First-principles data

Calculations on the Sr-Ni-Au-Zn compound Sr2Ni3AuZn4 (space group Amm2, no. 38) with PBEsol yield a density of states within about 0.4 eV of the Fermi level of 0.523 states/eV per atom, a shear modulus (Hill average) of 26.49 GPa, a Young's modulus (Hill average) of 71.77 GPa, a highest zone-centre vibration of the computed cell of 235.2 cm⁻¹, a Poisson's ratio (Hill average) of 0.354 and a longitudinal speed of sound in a polycrystal of 3.959 km/s.
Calculations on MgPb2SSnTe3 (space group Pm, no. 6) with optB86b-vdW (remark: doubtful: it includes the strain energy of another functional's geometry) yield an energy of formation of -0.55 eV per atom.
With LDA, we obtain for the zinc indium aluminum sulfide ZnInAlS4 (space group I-4, no. 82) a computed smallest direct gap of 2.102 eV.
With PBEsol, we obtain for the zirconium indium nitride Zr2InN (space group R3m, no. 160) a density of states within about 0.2 eV of the Fermi level of 0.450 states/eV per atom, a mean Fermi velocity of 3.774 10⁵ m/s, a shear modulus (Hill average) of 85.15 GPa, a Young's modulus (Hill average) of 213.1 GPa, an elastic constant C11 of 258.6 GPa and an elastic constant C12 of 72.23 GPa.
Calculations on the Nb-V-Al compound NbVAl6 (space group P4/mmm, no. 123) with HSE06 yield an energy of formation of -0.44 eV per atom.
With r²SCAN, we obtain for Ba2GeSe4 (space group Ama2) (-2.4% biaxial strain in the (001) plane) a volume of 31.9 Å³ per atom. In the lab, unstrained Ba2GeSe4 (P21/m) shows a volume of 30.72 Å³/atom (diffraction).
With r²SCAN, we obtain for Nb4CuAl (space group I422) a density of states within about 0.2 eV of the Fermi level of 0.809 states/eV per atom.
With LDA, we obtain for AsCdSeTl (space group R3m, no. 160) a bulk modulus of 54 GPa.
Calculations on ScSe3Si (space group R-3, no. 148) with r²SCAN+D3(BJ) yield a mean electron mass of 0.90 electron masses.
Calculations on the strontium cadmium silicide SrCdSi (space group I-4m2, no. 119) (in the SrAgSi lattice) with LDA yield a density of states within about 0.2 eV of the Fermi level of 0.506 states/eV per atom.
Calculations on ZrRhNiCu (space group Pmmm) (+4.5% uniaxial strain along [001], other dimensions held) with PET-OMAD-S (machine-learned potential) (remark: without LO-TO splitting) yield a top optical phonon of 208 cm⁻¹.
Calculations on the Rh-Zn-Al compound Rh2ZnAl (space group Fm-3m, no. 225) with PBEsol yield an electron-phonon coupling constant λ of 0.101 and an electrons' mean free path at 300 K of 36.31 nm.
Calculations on AlIn3P3Sb (space group R3m, no. 160) (strained +2.25% in shear between [0001] and [11-20]) with PBEsol yield an energy relative to the unstrained cell of 1.021 meV/atom and a shear stress of 0.561 GPa.
With v2-sregTM, we obtain for the barium zinc oxide BaZnO2 (space group P3121, no. 152) a computed band gap of 2.43 eV.
With MACE-MPA-0 (machine-learned potential), we obtain for the Ta-Nb compound Ta4Nb3 (space group I4/mmm, no. 139) an elastic constant C44 of 15.33 GPa, a Poisson's ratio (Hill average) of 0.438, a longitudinal speed of sound in a polycrystal of 4.008 km/s, a transverse speed of sound in a polycrystal of 1.332 km/s and an elastic Debye temperature of 171.3 K.
With r²SCAN+D3(BJ)-ATM, we obtain for the barium bismuth niobium oxide Ba2BiNbO6 (space group C2/m, no. 12) (remark: without LO-TO splitting) a top optical phonon of 757 cm⁻¹.
With PBEsol, we obtain for Mg4ZnS5 (space group R3m) a computed band gap of 2.62 eV.
Calculations on the Y-Ni-Zn compound YNi3Zn2 (space group P6/mmm, no. 191) (in the YNi3Cu2 lattice) with r²SCAN+rVV10 yield a net moment of 0.00 μB per atom.
Calculations on TlTeS (space group P1) with r²SCAN yield a volume of 31.9 Å³ per atom.
With PET-OMat-S (machine-learned potential), we obtain for the indium gallium titanium antimonide InGa3TiSb5 (space group R3m, no. 160) a bulk modulus of 41 GPa.
With vdW-DF3-opt1, we obtain for B19 AuCd (space group Pmma, no. 51) (in the ZrAu lattice) a density of states within about 0.2 eV of the Fermi level of 0.306 states/eV per atom and a mean Fermi velocity of 11.88 10⁵ m/s.
Calculations on Ba2CoIn (space group R3m) with BEEF-vdW yield a density of states within about 0.2 eV of the Fermi level of 1.289 states/eV per atom and a mean Fermi velocity of 2.104 10⁵ m/s.
Calculations on S5TeTiV2 (space group P3m1, no. 156) with LDA (remark: doubtful: it includes the strain energy of another functional's geometry) yield an energy of formation of -0.98 eV per atom.
With PBEsol, we obtain for AsAu2InS4 (space group P1, no. 1) a density of 6.206 g/cm³, a mean distance to the nearest neighbour of 2.321 Å, a lattice constant b of 6.144 Å, a lattice constant c of 6.578 Å and a mean distance from the S site to its first shell of neighbours of 2.477 Å.